1. C12H8AgN5O3 [C2, #5]: HSE06+D3(BJ) calculated energy gap 3.2 eV
2. Cu$_{2}$AgCl$_{4}$ [P$\bar{4}$2m, tetragonal], P = 1 GPa: r2SCAN meta-GGA R(589 nm) 4.563 %, index of refraction at 589 nm 1.532, optical extinction coefficient at a wavelength of 589 nm 0.099, index of refraction at 193 nm 2.189, optical extinction coefficient at a wavelength of 193 nm 0.349
3. CdB$_{2}$O$_{3}$F$_{2}$ [P31m, trigonal]: RPA@r2SCAN formation energy from the elements -2.5 eV per atom
4. TaMnSe5 [P21/m]: rVV10 (remark: not the ground state) formation energy from the elements -0.5 eV per atom
5. Pt7Cu [Fm-3m], at 10 GPa: HSE06 hybrid DFT calculated energy gap 0.0 eV
6. Al$_{3}$PtIr$_{2}$ [P4/mmm, tetragonal], with the lattice vectors of Co$_{2}$PtAl$_{3}$: SevenNet-l3i5 (machine-learned potential) single-crystal elastic constant C11 346.1 GPa, single-crystal elastic constant C12 329.1 GPa, single-crystal elastic constant C13 339.9 GPa, single-crystal elastic constant C33 307.5 GPa, single-crystal elastic constant C44 112.6 GPa
7. IrWO$_{4}$ [Cmmm, orthorhombic], under biaxial strain of -1% in the (100) plane: r2SCAN meta-GGA first-shell W bond distance (max.) 1.998 Å, lattice strain perpendicular to the (100) planes 0.532 %
8. Bi$_{3}$SbSe$_{2}$Te$_{4}$ [Pm, monoclinic], under biaxial strain of -2% in the (010) plane: rev-vdW-DF2 energy relative to the unstrained structure 5.747 meV atom⁻¹, average in-plane stress (tensile positive) -1.483 GPa
9. VFeSc$_{2}$O$_{6}$ [R3, rhombohedral], under biaxial strain of -1.6% in the (0001) plane: HSE06 hybrid DFT (remark: doubtful) calculated energy gap 2.1 eV
10. cubic perovskite PbCsI$_{3}$: GLLB-SC average electron effective mass 0.20 m₀
11. InAgTe$_{2}$ [P$\bar{4}$m2, tetragonal]: GGA-PBEsol volume per atom 33 Å^3/atom; vs observed: InAgTe2 (I-42d): volume = 33.02 Å³/atom (diffraction)
12. calcium titanate-type Al$_{2}$MgO$_{4}$, +3.6% biaxial strain in (001), no Poisson relaxation: PET-MAD-S 1.6 (machine-learned potential) energy relative to the unstrained structure 31.15 meV atom⁻¹, average in-plane stress (tensile positive) 14.88 GPa
13. SnPb$_{4}$Se$_{2}$Te$_{3}$ [Imm2, orthorhombic]: PET-OMat-S (machine-learned potential) softest optical mode frequency at q = 0 (negative if unstable) -73.62 1/cm
14. Sn$_{3}$TeS$_{3}$Se$_{2}$ [P3m1, trigonal]: r2SCAN+D3(BJ) density 5.332 g/cm³, average nearest-neighbor distance 2.661 Å, a 3.779 Å, c-axis lattice parameter 18.58 Å, average of the 6 shortest interatomic distances from the Sn site 2.686 Å
15. HfZrSeO5 [Pm], -1% uniaxial strain along [010]: HSE06+D3 volume per atom 13 Å^3/atom
16. Cu$_{2}$SiSe$_{3}$ [Cc, monoclinic], under biaxial strain of +1.5% in the (010) plane: GGA-PBEsol volume per atom 21 Å^3/atom